Calculated properties

compound  symmetry  functional  average volume per atom [Å3/atom]  observed
AlIn5AsNSb4  Pm  PBE+D3  29.7  -
SnGe  Pmma  PET-OMAD-S (machine-learned potential)  28.6  -
CoFeB2  Pmc2_1  DFT-PBE  7.8  -
Rb3Ge3Br2ClI6  Cm  DFT-PBEsol  36.8  -
Sn4Ni3  C2/m  DFT-PBEsol  17.5  volume = 17.86 Å³/atom (diffraction)
lithium indium oxide  R-3m  DFT-PBEsol  10.9  -
W2S3O3  Fmmm  DFT-PBEsol  18.7  -
Cs2SBr3I3  R3m  DFT-PBEsol  36.4  -
Ti2ZrHf2N5  Imm2  DFT-r2SCAN  10.9  -
BiSbSe2Te  R-3m  PBE+D3(BJ)  28.9  -
cesium chloride  Pm-3m  DFT (LDA)  31.4  volume = 34.84 Å³/atom (diffraction)
Sn2Pb2S2TeSe  P4/mmm  PET-OMAD-S (machine-learned potential)  27.5  -